Simulation summary

demicheleite-(Br) (BiSBr), uniaxial [010] strain of +1.2% | HSE06@PBE | calculated E_g (direct): 2.769 eV; vs expt.: BiSBr (Pnma): smallest direct gap = 1.97 eV (nanostructure, diffuse reflectance)
cubic perovskite SnKI₃ [Pm3̄m] | mBJ+SOC | calculated E_g (direct): 0.289 eV
SnTiSr₂O₆ [P4/mmm] | AM05 | calculated E_g (direct): 2.266 eV
RbLuSbI [R3m], at 4 GPa | r²SCAN | calculated E_g (direct): 1.716 eV
sillimanite (Al2SiO5) [Pnma] | mBJ | calculated E_g (direct): 7.293 eV; vs expt.: band gap = 9.1 eV (single crystal, XPS valence edge plus core-level electron energy loss onset)
Sb2Se2Te [R3m] | HSE06@PBE (remark: doubtful: the step to a band edge, which was taken from another method's bands, may not hold here) | calculated E_g (direct): 0.210 eV
Hf8O13 [R-3], on the lattice of Ti8O13 | vdW-DF2 | calculated E_g (direct): 0.238 eV
Zr₂MgO₅ [Cmcm] | r²SCAN | calculated E_g (direct): 5.031 eV
rutile SnO₂ [P4₂/mnm] | WC | calculated E_g (direct): 0.871 eV; vs expt.: band gap = 3.6 eV (n-type)
ordered GaTe₀.₅Se₀.₂₅S₀.₂₅ [P3m1] | PBE+D3(BJ) | calculated E_g (direct): 0.513 eV
Pb₄MgS₃Se₂ [Cm] | GGA-PBE | calculated E_g (direct): 1.077 eV
cubic perovskite ZrBaO₃, +1.5% biaxial strain parallel to (001) | GW (G0W0 from PBE) | calculated E_g (direct): 4.699 eV; vs expt.: unstrained ZrBaO3 (cubic perovskite, Pm-3m): smallest direct gap = 4.86 eV (UV-visible transmittance)
SrPbTi2O6 [Pmm2] | GGA-PBE | calculated E_g (direct): 2.851 eV
TiSi₂O₆ [C222] | HSE | calculated E_g (direct): 6.057 eV
cubic ZrO2 [Fm-3m] | vdW-DF-cx | calculated E_g (direct): 3.713 eV; vs expt.: ZrO2 (monoclinic, P21/c): smallest direct gap = 5.3 eV (electron energy loss spectroscopy)
GeZrO4 [Pc] | r2SCANh | calculated E_g (direct): 5.115 eV